| formula | symmetry | system | experiment | functional | remark | ionization potential [eV] |
|---|---|---|---|---|---|---|
| rhombohedral Sc2CF2 | R-3m | ultrathin sheet, 3 ML | - | HSE12 | - | 5.51 |
| trigonal ordered Hg0.25Zn0.75S | P3m1 | (11-20) slab, 3.9 Å thick film | - | PBEsol | - | 6.02 |
| Ba2Cu2O3 | - | (100)-oriented film, ~13 Å thick, indexed on the ordered crystal's axes | - | rev-vdW-DF2 | - | 3.73 |
| monoclinic In5N2AsSb2 | Cm | (010) slab, 8.0 Å thick film | - | PBEsol | - | 4.88 |
| Cs2TlMnCl6 | - | (110)-oriented film, ~8 Å thick, indexed on the ordered crystal's axes | - | r2SCAN | - | 6.00 |
| orthorhombic CuPdBiSe3 | P2_12_12_1 | (001) slab, 13.3 Å thick film | - | r2SCAN | - | 5.22 |
| GaAlSb2 | I-42d | (110) surface, 17.4 Å film | - | LDA | - | 4.79 |
| Ag2Se | Pnma | (100) surface, 10.5 Å film | - | PBEsol | doubtful: the cells may differ in a second way, such as a distortion that only some of them made, so their differences needn't come from the stated change | 5.30 |
| CsMgBr3 | P63/mmc | (10-10) surface, 6.5 Å film | - | LAK | - | 6.16 |
| orthorhombic Y2Te3 (yttrium(III) telluride) | Fddd | (001) slab, 6.4 Å thick film | - | LDA | - | 5.01 |
| tetragonal ordered ZnSn0.5Si0.5As2 | I-42m | (100) slab, 8.5 Å thick film | - | PBEsol | - | 4.92 |
| AgZn2AlSe4 | I-42m | (100) surface, 14.4 Å film | - | HISS | - | 6.70 |
| Sr2SnO4 | Cmce | (110) surface, 10.4 Å film | - | HISS | - | 6.65 |
| monoclinic BaMoO4 (barium molybdate) | P2_1/m | (001) slab, 22.4 Å thick film | - | r2SCAN | - | 5.93 |
| trigonal ordered Mg0.5Cd0.25Hg0.25Te | P3m1 | (11-20) slab, 11.4 Å thick film | - | HISS | - | 6.03 |
| InAlN2 | Pna21 | (010) surface, 16.6 Å film | - | HSE06 | - | 6.23 |
| orthorhombic BaAg2GeS4 | I222 | (010) slab, 10.3 Å thick film | - | HSE06 | - | 5.88 |
| orthorhombic Cu2SiSeTe2 | Cmc2_1 | (100) slab, 12.2 Å thick film | - | HSE06 | - | 5.15 |
| rhombohedral K4ZnSb2 | R-3m | (10-10) slab, 8.6 Å thick film | - | HSE06 | - | 2.59 |
| monoclinic MgFeF4 | C2/c | (001) slab, 5.3 Å thick film | - | BEEF-vdW | - | 4.87 |
| SiAs2 | - | neutral Si vacancy (site 2 of 2) in a sheet, 48-atom cell | - | PBEsol | - | 5.14 |
| SrSnF6 | Fm-3m | (001) surface, 13.1 Å film | - | PBEsol | - | 8.97 |
| monoclinic BaAgBiSe3 | P2_1/m | (010) slab, 6.4 Å thick film | - | r2SCAN | - | 4.73 |
| cubic Rb3Bi | Fm-3m | (110) slab, 12.6 Å thick film | - | PBEsol | - | 2.46 |
| tetragonal In2GaP2As | I-4m2 | (100) slab, 8.2 Å thick film | - | HSEsol | - | 5.45 |
| Mg2Si | Fm-3m | (311) surface, 17.2 Å film | - | rSCAN | - | 3.91 |
| ZrSe2 | R-3m | sheet, 3 layers | ZrSe2 (P-3m1): ionisation energy 6.12 eV (single crystal, (001) face, photoemission) | r2SCAN+D3(BJ)-ATM | - | 5.95 |
| Zn2CdO3 | Cmc21 | (100) surface, 10.1 Å film | - | r2SCAN | - | 6.51 |
| trigonal ordered Cs0.5K0.5NaTe | P-3m1 | (10-10) slab, 4.6 Å thick film | - | HSE06 | - | 3.48 |
| trigonal Rb2LiRhH6 | P-3m1 | (11-20) slab, 11.8 Å thick film | - | HISS | - | 5.64 |
| Sc2Se3 | Fddd | (001) surface, 17.1 Å film | - | PBEsol | - | 5.16 |
| cubic SnPo | F-43m | (110) slab, 5.1 Å thick film | - | HSE12 | doubtful: this k-mesh is coarse for a metal | 5.04 |